Simulation summary

Zr3Te2Se (C2/m) was studied in BEEF-vdW, where its mean atomic volume equals 25.5 A^3/atom.

Within PET-MAD-S 1.6 (machine-learned potential), ordered Mo<sub>3</sub>Sn<sub>0.5</sub>Si<sub>0.5</sub> (P4/mmm, #123) is found to have a mean atomic volume of 15.6 A^3/atom.

GeSi<sub>5</sub> (P-3m1, #164) was studied in DFT (r2SCAN), where its mean atomic volume equals 20.5 A^3/atom.

Within DFT (r2SCAN), Zr<sub>2</sub>Ir<sub>3</sub>CuSi<sub>4</sub> (P-4m2, #115) (biaxially strained by +3% in the (001) plane) is found to have a mean atomic volume of 15.8 A^3/atom.

Ni<sub>3</sub>Rh<sub>5</sub> (P4/mmm, #123) was studied in DFT (PBEsol), where its mean atomic volume equals 12.4 A^3/atom.

Al<sub>4</sub>CO<sub>4</sub> (Cmc2<sub>1</sub>, #36) (+0.5% uniaxial deformation along [100]) was studied in hybrid DFT (HSE06), where its mean atomic volume equals 12.4 A^3/atom. In experiments on unstrained Al4CO4 (Cmc21), the volume is 12.46 Å³/atom (diffraction).

Within DFT (PBEsol), Fe3Co3Ni2 (P4mm) is found to have a mean atomic volume of 10.8 A^3/atom.

PdTi (Pm-3m, #221) (at 16 gigapascals) was studied in hybrid DFT (HSE06), where its mean atomic volume equals 14.5 A^3/atom. In experiments on PdTi (Pm-3m) at ambient pressure, the volume is 16.08 Å³/atom (diffraction).

Within DFT (PBEsol), VZr<sub>5</sub>C<sub>6</sub> (C2/m, #12) is found to have a mean atomic volume of 12.0 A^3/atom.

Within MEAM (force field), PtNi<sub>4</sub> (I4/m, #87) (biaxially strained by +1.6% in the (001) plane) is found to have a mean atomic volume of 11.9 A^3/atom.

Within DFT (r2SCAN), Mo<sub>2</sub>As<sub>2</sub>P (Cm, #8) is found to have a mean atomic volume of 17.0 A^3/atom.

Sn<sub>2</sub>GeSiN<sub>4</sub> (I-4, #82) was studied in PET-OMAD-S (machine-learned potential), where its mean atomic volume equals 13.7 A^3/atom.

ordered GaTe<sub>0.5</sub>Se<sub>0.5</sub> (P-3m1, #164) (P-3m1 chemical order, 17% hetero-pairs) was studied in rev-vdW-DF2, where its mean atomic volume equals 27.8 A^3/atom.

Ba<sub>4</sub>Pt (Pm-3m, #221) was studied in DFT (r2SCAN) (remark: doubtful), where its mean atomic volume equals 51.8 A^3/atom.

FeCo3Pd (P1) (P1 order) was studied in DFT (PBEsol), where its mean atomic volume equals 11.5 A^3/atom.

C<sub>14</sub>H<sub>4</sub>Cl<sub>6</sub>N<sub>4</sub> (P-1, #2) was studied in PET-MAD-S 1.6+D3(BJ) (machine-learned potential), where its mean atomic volume equals 13.8 A^3/atom.

Within EAM (force field), MgFePd6 (Cmmm) is found to have a mean atomic volume of 15.0 A^3/atom.

SrLi<sub>2</sub>O<sub>2</sub> (I4<sub>1</sub>/amd, #141) was studied in hybrid DFT (HSE06), where its mean atomic volume equals 13.6 A^3/atom.

Ag<sub>4</sub>Ga<sub>3</sub> (I4mm, #107) was studied in MACE-MPA-0 (machine-learned potential), where its mean atomic volume equals 17.9 A^3/atom.

Within rev-vdW-DF2, MnTe<sub>2</sub> (R-3m, #166) (biaxially strained by -2.4% in the (0001) plane) is found to have a mean atomic volume of 24.9 A^3/atom. Measurements on unstrained MnTe2 (Pa-3) find a volume of 27.89 Å³/atom (diffraction).

Within DFT (r2SCAN), CoIr<sub>2</sub>Ge<sub>4</sub> (C2/m, #12) is found to have a mean atomic volume of 15.2 A^3/atom.

Sc<sub>6</sub>Ni<sub>2</sub>Ga<sub>3</sub>Sn (I4mm, #107) was studied in hybrid DFT (HSE06), where its mean atomic volume equals 18.5 A^3/atom.

Within PET-OMAD-S (machine-learned potential), Bi<sub>8</sub>Te<sub>3</sub> (R-3m, #166) is found to have a mean atomic volume of 34.0 A^3/atom.

MoPt<sub>2</sub>Cd (P4/mmm, #123) was studied in HISS, where its mean atomic volume equals 15.8 A^3/atom.